Computed values

RbGeCl3 (R-3) was studied in PBEsol+D3, where its theoretical energy band gap equals 4.26 eV. As measured, RbGeCl3 (P21/m) has an optical gap of 3.9 eV (powder, UV-visible absorption edge).
Within HSE06, SrAuAl2Ge (I4mm) is found to have a theoretical energy band gap of 0.00 eV.
Within HSE06+D3, C$_6$H$_4$Br$_2$O$_2$S (Pc, monoclinic) is found to have a theoretical energy band gap of 4.16 eV.
lithium metaaluminate (P6$_3$/mmc, hexagonal) (at 12 GPa) was studied in M05-2X, where its theoretical energy band gap equals 9.06 eV.